DFT results

* M-Nb2O5, +1% axial strain in the [110] direction: HSE06 computed smallest direct gap 3.519 eV, E_strain 1.166 meV atom⁻¹, longitudinal stress in uniaxial tension (+) or compression (−) 2.587 GPa [experiment: unstrained Nb2O5 (orthorhombic, Pbam): band gap = 3.5 eV]
* HfV2SnS8 (P2/m), magnetic moments reversed on every other (001) plane: r2SCAN net spin moment 0.00 μB per atom
* MgBe3Se4 (P-43m), +3% biaxial strain parallel to (001): TASK average electron effective mass 0.43 m_e
* ScSe (P63/mmc): r²SCAN+rVV10 θ_D^el 395.6 K
* MoRu2Ni (P4/mmm), +1.6% uniaxial strain along [100], other dimensions held: r2SCAN mean NN distance 2.640 Å, shortest bond length from Mo to its first coordination sphere 2.640 Å, longest Mo–X distance (X = first-shell neighbor) 2.717 Å
* wurtz-kesterite Ag2ZnSiS4, +3% axial strain in the [010] direction: PET-OMAD-S (machine-learned potential) mean atomic volume 20.4 Å³ per atom
* CeRuAsO (P4/nmm): r2SCAN net spin moment 0.20 μB per atom
* NbWCoCu (Pmm2): RPA@r²SCAN formation energy 0.16 eV per atom
* Ag4SiGeS6 (Cm), pressurized to 8 GPa: PBEsol computed smallest direct gap 0.940 eV
* ordered Cd0.625Hg0.375S (P3m1), P3m1 site ordering, fraction of unlike pairs = 25%: TPSSh computed smallest direct gap 1.076 eV, median ħω of optical transitions 5.746 eV
* Hf3In2 (R-3m), at 2 GPa: HSE06 computed energy band gap 0.00 eV
* In3AuAl3Ge2 (P-62m): LDA computed energy band gap 0.00 eV
* HfFeAs (P-62m): r2SCAN (remark: not the ground state) electronic density of states near the Fermi level (within about 0.2 eV) 0.337 states/eV per atom, DOS spin polarization near E_F 40.28 %, highest spin moment of any atom 1.814 μ_B
* NbPd3Pt5 (Imm2): r2SCAN formation energy -0.40 eV per atom
* Zr2CoPtCu2Al2 (P-4m2): HISS electronic density of states near the Fermi level (within about 0.2 eV) 0.429 states/eV per atom
* RbCrI3 (C2/m): PBEsol net spin moment 0.80 μB per atom
* LuVPO (Pmma), +2% biaxial strain parallel to (100): HSEsol highest spin moment of any atom 2.125 μ_B, E_strain 10.69 meV atom⁻¹, mean in-plane stress σ_∥ (positive = tensile) 4.934 GPa
* Ca6Mg2N (Fm-3m): BEEF-vdW electronic density of states near the Fermi level (within about 0.2 eV) 0.877 states/eV per atom
* GaAl4P2As3 (R3m), under +3.6% shear between [11-20] and [0001]: r2SCAN average electron effective mass 0.35 m_e
* FeCoSi (Pnma), pressurized to 2.5 GPa: PBEsol electronic density of states near the Fermi level (within about 0.4 eV) 1.166 states/eV per atom, DOS spin polarization near E_F -14.90 %, highest spin moment of any atom 0.518 μ_B
* Mn5Mo2 (I4/mmm): PBEsol (remark: doubtful) mean atomic volume 12.3 Å³ per atom
* ScAuIn5 (P4/mmm), uniaxial strain ∥ [001]: -3%, transverse dimensions constant: r²SCAN+D3(BJ)-ATM electronic density of states near the Fermi level (within about 0.2 eV) 0.404 states/eV per atom, E_strain 7.441 meV atom⁻¹, longitudinal stress in uniaxial tension (+) or compression (−) -3.728 GPa
* ordered GaTe0.5S0.5 (P63mc): r²SCAN+D3(BJ) mean atomic volume 25.8 Å³ per atom
* SrO6Br2 (C2/c): PBE0 θ_D^el 268.3 K
* Li2TaBiO6 (R3), under +3% shear between [0001] and [11-20]: HSE06 computed smallest direct gap 3.139 eV, median ħω of optical transitions 7.535 eV
* Mn3FeAl4 (P4/mmm): PBEsol a 2.832 Å, c lattice constant 12.19 Å, density 5.582 g/cc, mean NN distance 2.498 Å
* Br (Cmce): HSE06+D3 mean atomic volume 35.8 Å³ per atom [experiment: volume = 33.99 Å³/atom (250 K, diffraction)]
* WRh2Al (P4/mmm), +2% biaxial strain parallel to (100): LDA electronic density of states near the Fermi level (within about 0.2 eV) 0.341 states/eV per atom, avg. Fermi velocity v_F 5.659 10⁵ m/s, E_strain 17.66 meV atom⁻¹, mean in-plane stress σ_∥ (positive = tensile) 10.30 GPa
* CrVMoN3 (P3m1), on the lattice of CrVZrN3: PBEsol+DMFT computed energy band gap 0.00 eV
* TiFeGe (P63/mmc): PBEsol+DMFT computed energy band gap 0.00 eV
* ordered Bi2Te1.5S1.5 (Cm): HSE06+D3(BJ) computed smallest direct gap 1.349 eV [experiment: Bi2Te1.5S1.5 (alloy, R-3m): band gap = 0.2 eV (ARPES at 10-80 K)]
* BaSrCo4O8 (P-3): OFR2 computed energy band gap 0.00 eV